Calculated properties

compound	symmetry	method	remark	E_f [eV per atom]	experiment
RhSb2Se8	#2	DFT-PBEsol	-	-0.16	-
SnGe5N8	#6	DFT-PBEsol	-	-0.05	-
ScNbS2Se2	C2/m	PBE+D3(BJ)	-	-1.20	-
BeZn5O6	#157	DFT-PBE	-	-1.63	-
PtAuIn4	#166	DFT-r2SCAN	doubtful: it includes the strain energy of another functional's geometry	-0.45	-
MgSn2Br6	#162	DFT-PBEsol	-	-1.09	-
Cs2AgGaCl6	#164	PBE+D3(BJ)	doubtful: it includes the strain energy of another functional's geometry	-1.47	-
TiCo	Pm-3m	DFT (LDA)	doubtful: it includes the strain energy of another functional's geometry	-0.45	formation enthalpy = -82.6 kJ/mol (298 K, direct synthesis calorimetry)
IrAuIn4	#166	DFT-PBE	-	-0.20	-
AuIn2AgSn	#38	DFT (LDA)	doubtful: it includes the strain energy of another functional's geometry	-0.01	-
CdZnSe2	Pmc21	DFT-PBEsol	-	-0.60	-
2H-molybdenum ditelluride	#194	DFT (LDA)	doubtful: it includes the strain energy of another functional's geometry	-0.29	MoTe2 (P21/m): formation enthalpy = -84 kJ/mol, or -0.2902 eV/atom (powder, 298.15 K, quoted from O'Hare and Hope)
SiGe2N4	I-42d	DFT-PBEsol	-	-0.45	-
KMg2Zn2AsO3	#38	SevenNet-0 (machine-learned potential)	-	-1.37	-
InGaAsN	#26	DFT-r2SCAN	doubtful: it includes the strain energy of another functional's geometry	-0.27	-
ZrTiNiSi3	#38	DFT-PBEsol	-	-0.61	-